First-principles data

DFT (PBE) run on K₂TaNbO₆ (No. 99), +0.8% biaxial strain in the (001) plane finished: strain normal to the (001) plane = -0.891 %
DFT (r2SCAN) run on ferroelectric lithium metaniobate, -3% uniaxial strain along [1-100], other dimensions held finished: hole mass (harmonic mean over directions) = 1.903 m_e, energy relative to the unstrained cell = 6.615 meV/atom, uniaxial stress, positive in tension = -6.898 GPa
rigid-ion Morse (force field) run on TiSiO₄ (titanium orthosilicate) (No. 187), +3% uniaxial strain along [1-100], other dimensions held (remark: without LO-TO splitting) finished: highest zone-center phonon = 1020 cm⁻¹
PET-OMat-S (machine-learned potential) run on SiGe (P3m1) finished: elastic constant C44 = 44.23 GPa
PET-OMAD-S (machine-learned potential) run on HfZrO₄ (hafnium zirconate) (No. 115), +1.6% biaxial strain in the (110) plane finished: volume = 11 Å³ per atom
DFT (PBEsol) run on Li₈VO₆ (No. 148), +2% biaxial strain in the (0001) plane finished: magnetic moment = 0.1 μB per atom
PET-OMAD-S (machine-learned potential) run on TiN (titanium(III) nitride), +1.5% uniaxial strain along [110] finished: lowest optical phonon at the zone centre (negative if imaginary) = 521.7 cm⁻¹
DFT (PBEsol) run on SnSiO₄ (No. 65) finished: formation energy = -2.1 eV per atom
DFT (PBEsol) run on Mg6S2Se3Te (P3m1) finished: hole mass (harmonic mean over directions) = 0.469 m_e, shear modulus (Hill average) = 14.76 GPa, Young's modulus (Hill average) = 40.16 GPa, elastic constant C11 = 70.27 GPa, elastic constant C12 = 40.41 GPa
GW (G₀W₀@PBE) run on rocksalt lithium hydride, +1% biaxial strain in the (001) plane finished: calculated band gap = 4.7 eV
PET-OMAD-S+D3(BJ) (machine-learned potential) run on WMoSe₃Te (No. 156), -0.8% uniaxial strain along [0001] finished: energy relative to the unstrained cell = 0.322 meV/atom, uniaxial stress, positive in tension = -0.682 GPa
WC run on Hg₃S₂Se (No. 164) (remark: doubtful) finished: density of states within about 0.2 eV of the Fermi level = 0.443 states/eV per atom
DFT (PBEsol) run on ScCu₂InO₄ (No. 12) finished: electron effective mass = 0.51 electron masses
MACE-MPA-0 (machine-learned potential) run on CoPd₃Cu₂Sn₆ (No. 164) (remark: without LO-TO splitting) finished: highest zone-center phonon = 211 cm⁻¹
HSE06@PBE run on CaI₂ (calcium diiodide) (No. 58) finished: calculated smallest direct gap = 4.622 eV
DFT (PBEsol) run on Au (gold) (remark: doubtful) finished: elastic constant C11 = 195.1 GPa, Poisson's ratio (Hill average) = 0.434, longitudinal speed of sound in a polycrystal = 3.299 km/s; vs measured: C11 186 GPa (fcc, single crystal, 298 K), Poisson's ratio 0.42, longitudinal speed of sound 3240 m/s (293 K, hard drawn)
DFT (r2SCAN) run on PdSe (palladium monoselenide) (No. 225) finished: bulk modulus = 121 GPa
DFT (PBEsol) run on Ti₄CN₃ (No. 12), +1.2% biaxial strain in the (001) plane finished: longest distance from N to its first shell of neighbours = 2.153 Å, strain normal to the (001) plane = -0.610 %
DFT (PBEsol) run on MgCd₂ZnO₄ (No. 156) finished: electron effective mass = 0.10 electron masses
DFT (PBEsol) run on In3GaAsSb3 (Pmm2), -0.8% uniaxial strain along [010] finished: volume = 31 Å³ per atom
PBE+U run on Co₃InGaO₆ (No. 8) finished: formation energy = -1.7 eV per atom
PBE+D3(BJ) run on Ga₄TeSe₃ (No. 156), -3% biaxial strain in the (0001) plane, other dimensions held finished: energy relative to the unstrained cell = 16.90 meV/atom, mean in-plane stress, positive in tension = -3.731 GPa
DFT (PBE) run on TiMo₂CrB₄ (No. 38) finished: longest distance from Mo to its first shell of neighbours = 2.413 Å
DFT (PBE) run on Rb3Cl2Br (P-3m1), on the lattice of Cs3Cl2Br (remark: without LO-TO splitting) finished: highest zone-center phonon = 90 cm⁻¹
DFT (PBE) run on Mg₃ZnO₄ (No. 65) finished: shear modulus (Hill average) = 98.60 GPa, Young's modulus (Hill average) = 244.1 GPa
rVV10 run on SbNiS₃ (No. 12) finished: shortest distance from S to its first shell of neighbours = 2.337 Å, longest distance from S to its first shell of neighbours = 2.569 Å
TPSS run on Sn₅SSe₂Te₂ (No. 44), on the lattice of Ge5SSe2Te2 finished: density of states within about 0.2 eV of the Fermi level = 0.145 states/eV per atom
PET-MAD-S 1.6+D3(BJ) (machine-learned potential) run on HfSeS (No. 164), -1.5% biaxial strain in the (0001) plane (remark: without LO-TO splitting) finished: highest zone-center phonon = 330 cm⁻¹
DFT (PBE) run on Mg2SiO4 (I4/mmm), at 10 GPa finished: volume = 9 Å³ per atom; vs measured: Mg2SiO4 (Pnma) at ambient pressure: volume 10.37 Å³/atom (diffraction)
rev-vdW-DF2 run on W (wolfram) finished: bulk modulus = 311 GPa; vs measured: bulk modulus 310 GPa (bcc)
DFT (PBE) run on Ti2CoNiGe2 (Pmn21), -1.2% biaxial strain in the (001) plane finished: longest distance from Co to its first shell of neighbours = 2.407 Å, strain normal to the (001) plane = 1.074 %
DFT (PBE) run on NiZnInSb (P3m1), +1% biaxial strain in the (0001) plane finished: strain normal to the (0001) plane = -0.582 %